α-V2Mg2O7, -2% axial strain in the [010] direction by HSE06 -> a-axis lattice constant 6.646 Å, lattice parameter b 8.223 Å, unit-cell edge length c 9.539 Å, mass per unit volume 3.406 g/cm3, mean nearest-neighbour (NN) spacing 1.742 Å, shortest Mg–X distance (X in the first shell) 1.999 Å [measured: V2Mg2O7 (alpha, monoclinic, P21/c): a = 6.605, b = 8.414, c = 9.483 Å (powder XRD, on the paper's own axes); unstrained V2Mg2O7 (phase not stated): density 3.1 g/cm³ (298 K)]
ordered Ge1.5Si1.5N4 (C2, #5) by GLLB-SC -> CBM effective mass 0.36 m₀
AlTi2C MAX phase (P6_3/mmc, #194), biaxial ε∥ = +3%, (10-10) plane by optPBE-vdW -> average volume per atom 14.8 Å^3/atom
PtReS2Se2 (Pm, #6) by rev-vdW-DF2 -> mass per unit volume 8.574 g/cm3, mean nearest-neighbour (NN) spacing 2.423 Å, a-axis lattice constant 5.312 Å, lattice parameter b 3.398 Å, unit-cell edge length c 6.479 Å, lattice parameter β (conventional cell) 92.34 degrees
AgSbTe2 (R-3m) by HSE06 -> calculated VBM–CBM gap 0.00 eV [measured: AgSbTe2 (rocksalt, Fm-3m): band gap 0.01 eV]
rorisite (CaFCl) by HSE06 -> calculated minimum direct energy gap 7.306 eV
Y2GeC (P6_3/mmc, #194) by HSE06 -> average volume per atom 20.8 Å^3/atom
Al6Ag5 (Immm, #71), pressure: 3 GPa by PBEsol -> distance from aluminum to the furthest atom in its first coordination sphere 3.191 Å, volumetric strain -3.089 %
Y2NP (P4/nmm), at 2 GPa by r2SCAN -> a-axis lattice constant 4.324 Å, unit-cell edge length c 8.466 Å, mass per unit volume 4.674 g/cm3, mean nearest-neighbour (NN) spacing 2.384 Å, first-shell ⟨d⟩ at the Y site 2.270 Å
GaSnTlF6 (P3, #143) by HSE06 -> calculated VBM–CBM gap 5.42 eV
C13H6F3I2N (P212121), at 6 GPa by LDA -> CBM effective mass 2.80 m₀
Zr3CrAl3Si2 (P-62m) by r2SCAN -> transverse acoustic velocity vT in polycrystalline form 3.947 km/s, Debye characteristic temperature from elastic data 507.4 K
TiGeO4 (C2/m), C2/m order with 75% unlike pairs by GLLB-SC -> calculated VBM–CBM gap 5.12 eV
Rh4PtNi (Pm) by r2SCAN -> average volume per atom 13.8 Å^3/atom
Ni6Pd (C2/m, #12) by EAM (force field) -> lowest q = 0 optical phonon frequency ν_opt (minus sign if imaginary) 105.4 cm^-1
Zn5Hg3S5Se3 (P3m1, #156), biaxial ε∥ = +0.5%, (0001) plane by r2SCAN -> energy difference ΔE with respect to the unstrained lattice 0.347 meV atom⁻¹, half-trace of the in-plane stress tensor (compression negative) 0.543 GPa